Simulation summary

Formula, Symmetry, System, Functional, Remark, Result, experiment
GeSi11, Cm, -, RPBE, -, hole mass (harmonic mean over directions) 0.252 m_e, -
CdTe, P63/mmc, -, PET-OMat-S (machine-learned potential), doubtful: it includes the strain energy of another functional's geometry, energy of formation -0.24 eV/atom, "CdTe (ZnS type, F-43m): formation enthalpy = -24.33 kcal/mol (298 K)"
BaHfS3, P3m1, -, DFT (PBE), -, volume 25.7 Å³/atom, -
In5AlP6, Pm, -2% biaxial strain parallel to (001), DFT (PBE), -, volume 24.7 Å³/atom, -
ZnO, P6_3mc, -, DFT (PBE), -, mean electron mass 0.12 m_e, "ZnO (hexagonal (C6v), P63mc): electron mass = 0.28 m_e (single crystal)"
PtTe2, -, 2D sheet, hybrid DFT (HSE06), -, electron affinity 3.93 eV, -
Ta2Al3C4, P6_3/mmc, -, DFT (r2SCAN), -, volume 11.1 Å³/atom, -
LiGaS2, P2_1, +2.4% axial strain in the [100] direction, HSE06@PBE, -, computed band gap 3.41 eV, "unstrained LiGaS2 (Pna21): band gap = 3.93 eV (300 K, optical absorption)"
beta-Ti3Au, -, "+2% (001) biaxial strain, out-of-plane dimension fixed", DFT (PBEsol), -, "density of states within about 0.2 eV of the Fermi level 1.011 states/eV per atom; energy relative to the unstrained cell 12.75 meV/atom; mean in-plane stress, positive in tension 6.611 GPa", -
L12 TaAl3, -, constrained to the TaIr3 lattice, DFT (PBEsol), -, computed band gap 0.00 eV, "unstrained TaAl3 (I4/mmm): band gap = 0 eV (metallic, no gap)"
B20 CoSi, -, -, vdW-DF, -, lowest optical phonon at the zone centre (negative if imaginary) 151.4 cm⁻¹, -
MnCoPd3Ni3, P-4m2, -, DFT-LDA, not the ground state, volume 11.9 Å³/atom, -
TaW2SnSe3S5, P3m1, +2.4% biaxial strain in the (0001) plane, PBE+D3(BJ), -, "mean in-plane stress, positive in tension 4.017 GPa", -
HfNbTi2O8, Cmm2, external pressure of 5 GPa, DFT (PBEsol), -, longest distance from O to its first shell of neighbours 2.060 Å; change in volume -2.119 %, -
Rh2S3, R-3c, -, DFT (PBE), -, lattice constant a 6.002 Å; lattice constant c 15.87 Å; density 6.077 g/cm³; mean distance to the nearest neighbour 2.359 Å; shortest distance from S to its first shell of neighbours 2.359 Å; longest distance from S to its first shell of neighbours 2.399 Å, "Rh2S3 (orthorhombic, Pbcn): density = 6.4 g/cm³"
YTiO3, P6_3/mmc, -, PBEsol+U, -, density of states within about 0.2 eV of the Fermi level 0.254 states/eV per atom; spin polarisation near the Fermi level 7.84 %; largest spin moment on one atom 0.181 μB, "YTiO3 (Pnma): ordered moment = 0.77 μB (powder, for Ti, low temperature, neutron diffraction)"
ordered Ta0.25Nb0.75Sb, Pmm2, external pressure of 1.5 GPa, WC, -, computed band gap 0.00 eV, -
AlB2P2As, P3m1, -, MACE-MPA-0 (machine-learned potential), -, shear modulus (Hill average) 50.16 GPa; Young's modulus (Hill average) 128.7 GPa; elastic constant C11 165.5 GPa; elastic constant C12 56.35 GPa; elastic constant C13 59.71 GPa; elastic constant C33 214.5 GPa, -
ordered InAs0.75Sb0.25, Amm2, -1.5% biaxial strain parallel to (001), DFT (PBEsol), -, lattice constant a 4.318 Å; lattice constant b 8.645 Å; lattice constant c 12.60 Å; density 5.687 g/cm³; mean distance to the nearest neighbour 2.649 Å; shortest distance from As to its first shell of neighbours 2.616 Å, -
BiS2, P6_3/mmc, -, PET-OMat-S (machine-learned potential), doubtful: it includes the strain energy of another functional's geometry, energy relative to the C2/m structure 367.5 meV/atom, -
GaNbS4, P2/m, -, DFT (PBEsol), doubtful: it includes the strain energy of another functional's geometry, energy of formation -0.74 eV/atom, -
Sr3ReH7, P63/mmc, +3% uniaxial strain along [0001], DFT (PBEsol), -, computed band gap 0.69 eV, -
Ru2PtAg, P3m1, +3% biaxial strain parallel to (0001), PET-MAD-S 1.6 (machine-learned potential), -, "energy relative to the unstrained cell 36.92 meV/atom; mean in-plane stress, positive in tension 12.15 GPa", -
As2Te3, -, "sheet, +0.75% uniaxial strain along a shortest lattice vector", DFT (PBEsol), -, ionization energy 4.78 eV, -